DFT results

[r2SCAN meta-GGA] LaNi4B in P6/mmm: cell volume per atom = 12.9 Å^3/atom; vs experimental value: volume = 13.90 Å³/atom (diffraction)
[r2SCAN meta-GGA] HoMnSi in Pnma: cell volume per atom = 18.7 Å^3/atom
[r2SCAN meta-GGA] GaS4V2 in Imm2: cell volume per atom = 18.9 Å^3/atom
[r2SCAN meta-GGA] Bi4Hf2Ni4Zr in I-42m: cell volume per atom = 21.2 Å^3/atom
[r2SCAN meta-GGA] La3NiRh2In2Sn in Amm2: cell volume per atom = 22.7 Å^3/atom
[r2SCAN meta-GGA] Eu5O12Ru2 in C2/m: cell volume per atom = 13.8 Å^3/atom
[r2SCAN meta-GGA] Fe3Pd4Rh in Pmma: cell volume per atom = 13.9 Å^3/atom
[r2SCAN meta-GGA] I4O12PbPd in P1: cell volume per atom = 16.2 Å^3/atom
[r2SCAN meta-GGA] AcIrOSb in P4/nmm: cell volume per atom = 21.4 Å^3/atom
[r2SCAN meta-GGA] MnPt6Ta in P4/mmm: cell volume per atom = 15.3 Å^3/atom
[r2SCAN meta-GGA] PdTa4S8 in P63/mmc: cell volume per atom = 18.5 Å^3/atom
[r2SCAN meta-GGA] SrSbAsO6 in P312: cell volume per atom = 13.5 Å^3/atom
[r2SCAN meta-GGA] Lu5Mg24 in I-43m: cell volume per atom = 23.8 Å^3/atom
[r2SCAN meta-GGA] La5Y in Cmmm: cell volume per atom = 37.2 Å^3/atom
[r2SCAN meta-GGA] Ba3(VO)2(PO4)4 in P-1: cell volume per atom = 14.1 Å^3/atom
[r2SCAN meta-GGA] BiCu3F12Rb2 in R-3m: cell volume per atom = 14.9 Å^3/atom